Calculated properties

At the SOGGA level, the Nb-Fe-Ga compound NbFeGa5 (space group P4/mmm, no. 123) shows a V/N of 15 Å^3/atom. According to PBEsol, C4Si (space group R3m) (-2.4% uniaxial strain along [0001]) has a V/N of 7 Å^3/atom. According to r2SCAN+rVV10, Zr2GeAs3 (space group P-4m2, no. 115) has a V/N of 19 Å^3/atom. According to HSE06+D3, AgNCO (space group Cmcm, no. 63) (remark: doubtful: it relaxed to a cell whose proportions differ from the given one's by over 8%) has a V/N of 16 Å^3/atom. At the rev-vdW-DF2 level, hydrogen chloride (space group Fm-3m, no. 225) (under 1.5 GPa) shows a V/N of 11 Å^3/atom. As measured, HCl (Cmc21) at ambient pressure has a volume of 19.77 Å³/atom (diffraction). At the PBEsol level, tantalum iron silicide (Ta2FeSi2) (space group P4/mbm, no. 127) shows a V/N of 14 Å^3/atom. According to r²SCAN, lead tantalum oxide (PbTa7O9) (space group P4/mmm, no. 123) has a V/N of 13 Å^3/atom. According to rev-vdW-DF2, titanium vanadium tin sulfide (TiVSn2S8) (space group P2/m, no. 10) has a V/N of 21 Å^3/atom.